Simulation summary

Within rVV10, C2I4O2Pt2 [C2/c] ((001) plane strained biaxially by -1.5%) (remark: doubtful: the result may have an error that comes from the set-up or the analysis) is found to have a mean electron effective mass of 1.98 m_e.
orthorhombic CV2 was studied in DFT-r2SCAN, where its lattice constant a equals 4.513 Å, its lattice constant b equals 5.745 Å, its lattice constant c equals 5.009 Å, its density equals 5.825 g/cm³, its mean distance to the nearest neighbour equals 2.004 Å and its shortest distance from V to its first shell of neighbours equals 2.004 Å. In the lab, CV2 (Pbcn) shows a = 4.57, b = 5.742, c = 5.026 Å (diffraction, on the paper's own axes). In the lab, CV2 (hexagonal, P63/mmc) shows a density of 5.75 g/cm³ (theoretical).
CrCoCuSn [P4/nmm] was studied in DFT-PBEsol, where its density of states within about 0.2 eV of the Fermi level equals 0.772 states/eV per atom, its spin polarisation near the Fermi level equals 45.28 % and its largest spin moment on one atom equals 2.688 μB.
ordered Hf0.75Ti0.25Fe2 [R3m] ((10-10) plane strained biaxially by +0.75%) was studied in DFT-PBEsol (remark: doubtful), where its net magnetic moment equals 0.99 μB/atom.
defect chalcopyrite CoGa2S4 (magnetic ordering: UUD) was studied in DFT-HSE06 (remark: doubtful: the k-mesh, or the interpolation on it, may be too coarse), where its energy relative to the parallel start equals 0.931 meV per Co atom.
ordered Cs2Cd0.5Zn0.5Ge [C2/m] ((001) plane strained biaxially by +3%) was studied in r2SCANh, where its calculated smallest direct gap equals 0.933 eV.
Within DFT-r2SCAN, Cd4O5Sn [I4] is found to have a mean electron effective mass of 0.74 m_e.
Al2C2Cr3Mo [P3m1] was studied in DFT-PBEsol, where its formation energy equals -0.22 eV/atom.
Within MACE-MPA-0 (machine-learned potential), Ba2BiHfO6 [P-1] (remark: doubtful) is found to have a volume of 16.0 Å³/atom.
Within r2SCAN+D3(BJ), C6H4F8N2O6 [P-1] (at 1 gigapascals) (remark: doubtful) is found to have a hole mass (harmonic mean over directions) of 4.431 m_e.
HfTi2Te6 [P-31c] was studied in HSE06+D3(BJ), where its density of states within about 0.4 eV of the Fermi level equals 0.276 states/eV per atom.
Within DFT (LDA), L12 Ir3Ta [Pm-3m] is found to have a calculated band gap of 0.00 eV.
Within DFT-PBEsol, ZrRuSi [Pnma] (+1.2% uniaxial strain along [001]) is found to have a density of states within about 0.4 eV of the Fermi level of 0.563 states/eV per atom, an energy relative to the unstrained cell of 0.837 meV/atom and a uniaxial stress, positive in tension of 1.389 GPa.
Cu2TaV3 [P-1] was studied in OFR2 (remark: doubtful: it includes the strain energy of another functional's geometry), where its energy relative to the Amm2 order equals 3.037 meV/atom.
In5GaAlAs7 [R3m] was studied in vdW-DF-cx (remark: doubtful: it includes the strain energy of another functional's geometry), where its formation energy equals -0.09 eV/atom.
Within DFT (LDA), zinc-blende Si0.5Ge0.5 (+1% [001] uniaxial strain) is found to have a mean electron effective mass of 0.26 m_e.
Within TM, AuCu5 [P-62m] is found to have a density of states within about 0.2 eV of the Fermi level of 0.313 states/eV per atom.
Within SevenNet-l3i5 (machine-learned potential), Au4LuO8Y [I-4] is found to have a bulk modulus of 150 GPa.
BaIrO4Sr [Cmcm] was studied in DFT-r2SCAN (remark: doubtful: the cells may be in different spin or electronic states, so their differences needn't come from the stated change), where its density of states within about 0.4 eV of the Fermi level equals 0.448 states/eV per atom.
Sr2SnGeP4 [I-4] was studied in WC, where its formation energy equals -0.55 eV/atom.
Within DFT-HSE06, AgGe2Ti [P4/nmm] (lattice fixed to that of HfAgGe2) is found to have a density of states within about 0.2 eV of the Fermi level of 0.467 states/eV per atom, a shear modulus (Hill average) of 43.73 GPa, a Young's modulus (Hill average) of 110.8 GPa, an elastic constant C11 of 134.0 GPa, an elastic constant C12 of 76.46 GPa and an elastic constant C13 of 47.04 GPa.
C14H22CuN4 [P-1] was studied in r2SCAN+D3(BJ), where its net magnetic moment equals 0.02 μB/atom.
AgPd2Sr2 [C2/c] was studied in rVV10 (remark: doubtful: it includes the strain energy of another functional's geometry), where its formation energy equals -0.55 eV/atom.
Within DFT-r2SCAN, CoNi4Ru3 [Cmm2] is found to have a net magnetic moment of 0.49 μB/atom.